Calculated properties

* HfTiO4 [Pmc21], -0.75% biaxial strain in the (100) plane: DFT (PBEsol) volume 18 Å³ per atom
* Cs₂SnPbCl₆ [P4/mmm], -1% equibiaxial strain in (001): DFT (PBE) volume 35 Å³ per atom
* ferroelectric LiNbO3 [R3c], +2.4% biaxial strain in the (10-10) plane: PET-OMAD-S (machine-learned potential) volume 11 Å³ per atom [lab value: unstrained LiNbO3 (R3c): volume 10.62 Å³/atom (293 K, diffraction)]
* ZrTiS4 [P-3m1], +1% biaxial strain in the (0001) plane: PBE+D3(BJ) volume 20 Å³ per atom
* Cr3Si-type triniobium aluminide: DFT-LDA volume 17 Å³ per atom
* GeSiN₂O [P2₁], -0.75% equibiaxial strain in (100): r2SCAN meta-GGA volume 13 Å³ per atom
* GeTiO₄ [Cmmm]: r2SCAN meta-GGA volume 10 Å³ per atom
* GaAlN₂ [P3m1], +3% equibiaxial strain in (0001): DFT (PBEsol) volume 11 Å³ per atom
* TiTaNb₂N₄ [P2/m], 2.5 GPa: DFT (PBEsol) volume 10 Å³ per atom
* Zr₂SSe₃ [P3̄m1], P3̄m1 site ordering, fraction of unlike pairs = 25%: GFN1-xTB (tight binding) (remark: doubtful: it relaxed to a cell whose proportions differ from the given one's by over 8%) volume 24 Å³ per atom
* SnO (stannous oxide) [F4̄3m]: DFT-LDA volume 19 Å³ per atom [lab value: SnO (P4/nmm): volume 17.46 Å³/atom (diffraction)]
* GeSi5 [P3m1]: DFT (PBE) volume 21 Å³ per atom
* Sr₂TiSnO₆ [P4/mmm]: DFT (PBE) volume 13 Å³ per atom
* AgCuSn [I4mm], at 8 GPa: DFT (PBEsol) volume 16 Å³ per atom
* SrBaF4 [P4/mmm]: WC volume 18 Å³ per atom
* Cs2LiCo3F12 [C2/m]: PBE+U volume 16 Å³ per atom
* t-hafnia: PET-OMat-S (machine-learned potential) volume 11 Å³ per atom [lab value: HfO2 (P21/c): volume 11.53 Å³/atom (diffraction)]
* Nb₂RuCu [P4/mmm], uniaxial strain ∥ [001]: -2%: DFT (PBEsol) volume 15 Å³ per atom
* TaNb₄N₅ [P6̄m2], +1% equibiaxial strain in (0001): PET-OMat-S (machine-learned potential) volume 11 Å³ per atom
* CdZnS₂ [R3m], -3% equibiaxial strain in (0001): Stillinger-Weber (force field) volume 21 Å³ per atom
* L10-ordered MnGa, 6 GPa: r2SCAN meta-GGA volume 13 Å³ per atom
* Ti₄CN [I4̄m2], -0.5% equibiaxial strain in (001): DFT (PBEsol) volume 13 Å³ per atom
* Ge2SiC [P3m1], at 1 GPa: GFN1-xTB (tight binding) volume 18 Å³ per atom
* Al₂SeS [R3m]: PET-OMAD-S+D3(BJ) (machine-learned potential) volume 22 Å³ per atom
* AgCuAl₄ [I422]: DFT-LDA volume 16 Å³ per atom
* Pb₂ZrTiO₆ (PZT 50/50) [P4mm], P4mm site ordering, fraction of unlike pairs = 33%: PET-OMAD-S (machine-learned potential) (remark: doubtful: it relaxed to a cell whose proportions differ from the given one's by over 8%) volume 13 Å³ per atom
* Cs₅Cl₃Br₂ [Cmmm], uniaxial strain ∥ [010]: +1%: DFT (PBEsol) volume 36 Å³ per atom
* GeScInSe4 [I-4m2]: DFT (PBE) volume 25 Å³ per atom
* CoNi₂Si₆ [Immm], uniaxial strain ∥ [010]: +2%: r2SCAN meta-GGA volume 13 Å³ per atom
* TaNbBi₂ [Cm]: DFT-LDA volume 22 Å³ per atom
* KTaS₃ [R3m], 4 GPa: DFT (PBEsol) volume 21 Å³ per atom
* Ta₂O₅ (tantala) [Cmmm], +2% equibiaxial strain in (100): PET-MAD-S 1.6 (machine-learned potential) volume 14 Å³ per atom [lab value: unstrained Ta2O5 (Pmmm): volume 12.73 Å³/atom (diffraction)]